DFT results

Compound & Symmetry & System & experimental value & Theory & Theoretical band gap [eV] \\
\hline
GaZr$_2$ & P6$_3$/mmc & (10$\bar{1}$0)-oriented surface, 12.5 Å thick layer & bulk GaZr2 (C16, I4/mcm): band gap 0 eV (a metal, no gap) & r²SCAN & 0.00 \\
Ba$_2$CuLiP$_2$ & P$\bar{6}$m2 & (11$\bar{2}$0)-oriented surface, 8.6 Å thick layer & - & HSE & 1.43 \\
Au$_2$CoF$_{12}$Fe & P$\bar{1}$ & - & - & LDA+U & 0.69 \\
F$_6$Li$_2$Te & P312 & - & - & DD-r2SCANH & 6.58 \\
Ba$_5$Ca & P$\bar{6}$2m & - & - & HSE12s & 0.00 \\
Se$_{10}$Sn$_3$Zr$_2$ & C2/m & nanosheet, 2 ML & - & HSE06+D3 & 1.30 \\
CdO$_3$Sr$_2$ & P$\bar{3}$m1 & - & - & optB86b-vdW & 2.21 \\
As$_2$Ga$_2$InSb & Imm2 & (1 0 0)-oriented surface, 4.2 Å thick layer & - & HSE03 & 1.78 \\
Ag$_2$Co$_3$NiSb$_8$ & Cm & - & - & HSE & 0.00 \\
Al$_6$Cu$_2$NiPt & Cm & (0 1 0)-oriented surface, 4.1 Å thick layer & - & HSE & 0.00 \\
BrSbTe & P3m1 & - & - & HSE12 & 1.44 \\
AuBi & - & (001)-oriented slab, approximately 12 Å thick & - & HSE12s+SOC & 0.00 \\
AlCu$_8$ & - & (100)-oriented slab, approx. thickness: 8 Å, orientation: {110} (parent cubic basis), substitution: Ni for outermost Cu & - & HSEsol & 0.00 \\
Ti6Fe2CoIr3 & I4mm & - & - & r2SCAN+rVV10 & 0.00 \\
Mo$_3$N$_4$Ta$_2$W & P4mm & (1 1 0)-oriented surface, 8.5 Å thick layer & - & HSEsol & 0.00 \\
body-centered tetragonal Sn & I4/mmm & (1 0 1)-oriented surface, 7.7 Å thick layer & bulk Sn (α, Fd-3m): band gap 0.0 eV (300 K) & MVS & 0.00 \\
Ru3NiAl6 & Amm2 & (010) surface, 4.3 Å film & - & GGA-PBEsol & 0.00 \\
MgScGa & P63/mmc & (10-10) surface, 16.4 Å film & - & HSE12s & 0.00 \\
NbO$_4$Sc & C2/m & (1 1 0)-oriented surface, 3.7 Å thick layer & bulk NbO4Sc (monoclinic wolframite-type, P2/c): band gap 4.8 eV (powder, UV-vis diffuse reflectance) & HISS+SOC & 6.48 \\
Ti3NbSi2 & Fmm2 & - & - & HSE & 0.00 \\
SrSeO3 & P21/m & (100) surface, 12.6 Å film & - & HSE & 5.28 \\
Pt & - & (111) film, about 9 Å thick & - & HSE & 0.00 \\
Au$_2$Sn$_2$Sr & P4/nmm & (1 0 0)-oriented surface, 7.0 Å thick layer & - & rMS-RPBEl & 0.00 \\
Cs$_3$FH$_2$ & Immm & - & - & HISS+SOC & 4.18 \\